Formula & Symmetry & Case & experiment & Functional & Remark & Result \\
\hline
C2 Mn1 V1 & No. 38 & - & - & GGA-PBE & doubtful: it includes the strain energy of another functional's geometry & formation energy 0.2 eV per atom \\
Cd1 S1 Se1 Zn1 & No. 160 & - & Cd0.5Zn0.5S0.5Se0.5 (wurtzite, P63mc): band gap = 2.45 eV (film, 300 K, optical transmission) & mBJ & - & theoretical smallest direct gap 2.729 eV \\
Ti2NbCo4Al5 & Pm & - & - & GGA-PBEsol & - & unit-cell edge length a 5.383 Å; unit-cell edge length b 3.676 Å; unit cell dimension c 8.542 Å; crystallographic density Dx 5.781 g cm⁻³; avg. NN distance rNN 2.535 Å; interaxial angle β in the conventional cell 108.1 degrees \\
Al1 Nb1 O4 & No. 115 & - & - & GGA-PBEsol & - & average volume per atom 10 Å³/atom \\
Ge3 Pb2 Si1 & No. 8 & - & - & GGA-PBE & - & average volume per atom 29 Å³/atom \\
Cd4 S1 Se2 Te1 & No. 156 & -1% isotropic strain within the (0001) plane & - & GGA-PBEsol & - & average volume per atom 28 Å³/atom \\
Cl2 Hg1 & - & atomically thin sheet, same cell size and shape as CdCl2 & - & LDA & - & E_vac − E_CBM 4.6 eV \\
Br2 Hf1 K1 P1 & No. 187 & - & - & r²SCAN & - & theoretical Eg 0.6 eV \\
S4 Sn1 Ti1 & No. 164 & under an applied pressure of 3 GPa & - & PBE+D3(BJ) & - & average volume per atom 19 Å³/atom \\
C3 Nb2 Ta1 & No. 71 & same cell size and shape as TaNb2N3 & - & GGA-PBE & - & N(E) within ~0.2 eV of EF 0.322 states/eV per atom \\
Mo1 Se4 Sn1 & - & atomically thin sheet & - & GGA-PBE & - & theoretical Eg 0.0 eV \\
Nb1 O6 Sr2 Ti1 & No. 123 & - & - & MACE-MPA-0 (machine-learned potential) & without LO-TO splitting & ω_max(Γ) 562 cm^-1 \\
hcp Li & No. 194 & - & - & r²SCAN & - & N(E) within ~0.2 eV of EF 0.452 states/eV per atom; mean Fermi speed 8.436 10⁵ m/s \\
Al2PAs & F-43m & - & - & r²SCAN & doubtful: it includes the strain energy of another functional's geometry & energy relative to the P-4m2 ordering 1.551 meV per atom \\
Sn8S3Se3Te2 & Pm & +1.5% uniaxial strain along [100] & - & optB88-vdW & - & average volume per atom 31 Å³/atom \\
Ge1 Li1 O5 Ta1 & No. 15 & - & - & GGA-PBE & - & theoretical smallest direct gap 3.752 eV \\
Al3 Co4 Si1 & No. 146 & -0.8% isotropic strain within the (0001) plane & - & GGA-PBEsol & doubtful & average volume per atom 11 Å³/atom \\
Al3 Ir1 & No. 166 & - & - & LDA & - & N(E) within ~0.2 eV of EF 0.397 states/eV per atom \\
Au1 In4 & No. 12 & uniaxial [010] strain of -1.6% & - & r2SCAN+rVV10 & - & theoretical Eg 0.0 eV \\
Ga2 N3 Y1 & No. 71 & - & - & WC & without LO-TO splitting & ω_max(Γ) 605 cm^-1 \\
Se7 Te1 V3 W1 & No. 156 & - & - & PBE+D3(BJ) & - & average volume per atom 20 Å³/atom \\
TaTe2 & - & sheet, +1.5% biaxial strain in its plane & - & r²SCAN & without LO-TO splitting & ω_max(Γ) 200 cm^-1 \\
rhombohedral KNbO3 & R3m & - & - & GW (G0W0 from PBE) & - & theoretical Eg 3.8 eV \\
TaNbO5 & Pm & - & - & PET-OMat-S (machine-learned potential) & - & average volume per atom 14 Å³/atom \\